1. TiNiP [Pnma], Co substituting for Ni, 1 in 8: DFT (r2SCAN) substitutional energy 0.04 eV
2. hexagonal perovskite rubidium cobalt trichloride (11$\bar{2}$0), 13.8 Å thick: DFT (r2SCAN) (remark: doubtful: the run may have ended in a false, metastable or unconverged electronic or spin state) ionisation energy 5.69 eV
3. monoclinic Cd$_8$S$_3$Se$_3$Te$_2$ [Pm], neutral $\mathrm{Va_{S}}$ center (site 1 of 2), 32-site supercell: DFT-PBEsol computed maximum bandgap in the neighbourhood of the Fermi energy 0.935 eV, computed energy of the lowest unoccupied state relative to the highest occupied state 0.935 eV
4. cubic ZnCoRhTa (110) [F$\bar{4}$3m], 6.4 Å thick: DFT (LDA) mean density of states in a window of roughly ±0.2 eV centred on E$_F$ 0.684 states/eV per atom, maximum site-projected spin moment 0.000 μ_B
5. orthorhombic Co$_{13}$V$_3$ [Amm2], neutral $\mathrm{Co_{V}}$ center (next to 10 Co and 2 V), 32-atom supercell, V-rich conditions: DFT (r2SCAN) (remark: doubtful) energy of formation -0.35 eV
6. MgCu2In [P63/mmc], neutral Mg-on-In antisite, 32-atom cell: r²SCAN+SOC mean density of states in a window of roughly ±0.4 eV centred on E$_F$ 0.296 states/eV per atom
7. monoclinic Ga$_4$In$_2$P$_5$Sb [Cm], neutral $\mathrm{Va_{In}}$ center (next to 4 P), 36-site supercell: r²SCAN0 (remark: doubtful: the k-mesh, or the interpolation on it, may be too coarse) computed maximum bandgap in the neighbourhood of the Fermi energy 0.982 eV
8. cubic cadmium hexafluorozirconate (001) [Fm$\bar{3}$m], 12.7 Å thick: GAM electron affinity (EA) 3.99 eV
9. monoclinic strontium tellurate (010) [P2/c], 18.1 Å thick: rev-vdW-DF2 (remark: doubtful: it includes the strain energy of another functional's geometry) surface energy σ 0.56 J/m²
10. monoclinic W$_3$Nb$_4$ [C2/m]: mBEEF computed E$_{gap}$ 0.00 eV
11. hexagonal ordered SrGa$_{1.5}$Al$_{0.5}$ [P$\bar{6}$m2]: DFT (r2SCAN) mean density of states in a window of roughly ±0.4 eV centred on E$_F$ 0.406 states/eV per atom
12. monoclinic Al$_4$GaIn$_2$P$_7$ [Cm], neutral $\mathrm{Va_{Al}}$ center (site 4 of 4), 28-atom supercell, referenced to the pure elements: hybrid DFT (HSE06) (remark: doubtful: it includes the strain energy of another functional's geometry) energy of formation 6.05 eV
13. NiAs-type aluminum arsenide: OFR2 cell volume per atom 18.0 Å3/atom [measured: AlAs (F-43m): volume = 22.67 Å³/atom (diffraction)]
14. tetragonal PtSe (101) [P4$_2$/m], 9.6 Å thick: DFT (r2SCAN) avg. NN distance r$_{NN}$ 2.401 Å, film thickness measured between the outermost atomic centers 8.957 Å, minimum interatomic distance 2.331 Å
15. Bi3Se3O [P63/m], neutral Bi-on-Se antisite, 28-atom cell: vdW-DF3-opt2 (remark: doubtful) mean density of states in a window of roughly ±0.4 eV centred on E$_F$ 0.289 states/eV per atom
16. monoclinic AlGa$_2$AsTe$_3$ [Cm]: DFT-PBEsol ΔH$_f$ -0.31 eV per atom